Calculated properties

Within PET-OMAD-S (machine-learned potential), MgV<sub>2</sub>S<sub>2</sub>O<sub>4</sub> (space group C2/m) is found to have a mean atomic volume of 15.3 Å³ per atom.

SnZrCl<sub>6</sub> (space group R-3) was studied in SOGGA, where its bulk modulus equals 15 GPa.

Al<sub>2</sub>B (space group P-3m1) (fixed Al<sub>2</sub>C cell) was studied in r2SCAN+D3(BJ), where its density of states within about 0.2 eV of the Fermi energy equals 0.328 states/eV per atom and its Fermi velocity averaged over the Fermi surface equals 9.379 10⁵ m/s.

ordered Ta<sub>0.75</sub>Nb<sub>0.25</sub>As (space group C2) was studied in r2SCAN meta-GGA, where its formation energy equals -0.68 eV per atom.

laitakarite (Bi<sub>4</sub>Se<sub>3</sub>) ((0001) biaxial strain, ε = +3%) was studied in DFT-LDA, where its calculated E<sub>gap</sub> equals 0.00 eV.

Within GGA-PBEsol, Ba2ReH7 (space group Cm) (+0.8% biaxial strain in the (001) plane) is found to have a mean atomic volume of 14.0 Å³ per atom.

Within GGA-PBEsol, PtCo<sub>2</sub>Al (space group I-4m2) is found to have a bulk modulus of 213 GPa.

Within r2SCAN meta-GGA, WPd3 (space group I4/mmm) (at 10 GPa) is found to have a mean atomic volume of 14.2 Å³ per atom.

Ba<sub>3</sub>Sc<sub>2</sub>Cu<sub>2</sub>O<sub>5</sub>S<sub>2</sub> (space group I4/mmm) was studied in r2SCAN+D3(BJ)-ATM, where its calculated E<sub>g</sub>^dir equals 2.011 eV. In experiments on Ba3Sc2Cu2O5S2 (I4/mmm), the band gap is 3.27 eV (powder, diffuse reflectance).

KC<sub>2</sub>S<sub>2</sub> (space group I4/mmm) was studied in HSE06 hybrid DFT, where its calculated E<sub>g</sub>^dir equals 2.545 eV.

Within r2SCAN meta-GGA, ordered Al<sub>0.6</sub>Ga<sub>0.4</sub>As (space group Imm2) is found to have a calculated E<sub>g</sub>^dir of 1.823 eV.

Within HISS, Ni<sub>2</sub>MnCu (space group C2/c) (remark: not the ground state) is found to have a net magnetic moment μ of 1.59 μB/atom.

Within AM05, ordered BeZnS<sub>0.5</sub>Te<sub>1.5</sub> (space group Pmm2) is found to have a calculated E<sub>g</sub>^dir of 1.554 eV.

Within TPSS, CaLaPdAu (space group Amm2) is found to have a density of states within about 0.2 eV of the Fermi energy of 0.649 states/eV per atom and a Fermi velocity averaged over the Fermi surface of 4.356 10⁵ m/s.

Zn<sub>2</sub>Ga<sub>2</sub>S<sub>5</sub> (space group P-3m1) was studied in rVV10, where its m<sub>e</sub>* equals 0.15 m_e.

Within HSE06 hybrid DFT, Sr<sub>2</sub>CoZnO<sub>2</sub>Se<sub>2</sub> (space group P3m1) (under uniaxial strain of -0.5% in the [11-20] direction) (remark: not the ground state) is found to have a net magnetic moment μ of 0.38 μB/atom.

Within HSE06 hybrid DFT, TiRh<sub>4</sub>Zn<sub>2</sub>Mg (space group P4/mmm) is found to have a calculated E<sub>gap</sub> of 0.00 eV.

ZrNb<sub>3</sub>O<sub>6</sub> (space group R-3) was studied in HSE06 hybrid DFT, where its calculated E<sub>gap</sub> equals 1.94 eV.

Within PBE0, MgAu2F8 (space group C2/m) (-4.5% biaxial strain in the (001) plane, other dimensions held) is found to have a calculated E<sub>g</sub>^dir of 4.618 eV.

Within GGA-PBEsol, KAu2PSe4 (space group I222) (at 1.5 GPa) (remark: without LO-TO splitting) is found to have a top zone-centre optical mode of 411 cm-1.

Within r2SCAN meta-GGA, ordered Al<sub>0.75</sub>In<sub>0.25</sub>N (space group P-43m) is found to have a G<sub>VRH</sub> of 105.5 GPa, a VRH-averaged elastic modulus E of 267.3 GPa, a maximum zone-centre vibrational frequency of the computational cell of 702.5 cm-1, a mixing energy relative to AlN and InN in the F-43m structure of 61.19 meV atom⁻¹, a Poisson's ratio from the Hill-averaged bulk and shear moduli of 0.267 and an empirically estimated Vickers hardness of 15.92 GPa.

Within GGA-PBEsol, LuSbO<sub>4</sub> (space group P2/c) is found to have a mean bond length between the Sb site and its 4 nearest neighbours of 1.982 Å.

Within SevenNet-0 (machine-learned potential), IrIn<sub>2</sub> (space group I4/mcm) is found to have a C44 of 11.52 GPa, a Poisson's ratio from the Hill-averaged bulk and shear moduli of 0.402, a longitudinal wave speed c<sub>L</sub> in a polycrystal of 3.240 km s⁻¹, a transverse wave speed c<sub>T</sub> in a polycrystalline solid of 1.309 km s⁻¹ and a θ<sub>D</sub> from elastic constants of 160.0 K.

Within r2SCAN+rVV10, MoTlOCl<sub>4</sub> (space group C2) ((100) biaxial strain, ε = +1.5%) is found to have a distance from oxygen to the furthest atom in its first coordination sphere of 1.684 Å and a lattice strain perpendicular to the (100) planes of -1.593 %.

Within PET-MAD-S 1.6 (machine-learned potential), Cd2HgZnSe4 (space group P-4m2) is found to have a mean atomic volume of 27.4 Å³ per atom.

Pt<sub>3</sub>Cd (space group P4/mmm) (fixed Pt<sub>3</sub>Au cell) was studied in GGA-PBEsol, where its phonon-limited in-plane resistivity ρ<sub>ab</sub> at 300 K equals 9.956 micro-ohm cm, its e-ph resistivity at 300 K (I ∥ c) equals 26.42 micro-ohm cm, its dimensionless electron–phonon coupling λ<sub>el</sub>-ph equals 0.389 and its electron mean free path at 300 K equals 7.915 nm.

Within GGA-PBEsol, ordered W<sub>0.5</sub>Mo<sub>0.5</sub> (space group Cmme) is found to have a bulk modulus of 302 GPa.

Within MS0, Cs<sub>3</sub>TeO<sub>3</sub>F<sub>3</sub> (space group R3) is found to have a calculated E<sub>gap</sub> of 3.38 eV.

LuScSi (space group I4/mmm) was studied in MACE-MPA-0 (machine-learned potential), where its lowest Γ-point phonon frequency excluding acoustic modes (imaginary reported as negative) equals 63.16 cm-1.

CoNi<sub>7</sub> (space group Fm-3m) was studied in GGA-PBEsol, where its bulk modulus equals 235 GPa.

Zr<sub>2</sub>PdAu (space group Fm-3m) was studied in HSE12s, where its calculated E<sub>gap</sub> equals 0.00 eV.

Within HSE06 hybrid DFT, ordered Mg<sub>0.75</sub>Zn<sub>0.25</sub>S (space group R-3m) is found to have a calculated E<sub>g</sub>^dir of 3.241 eV.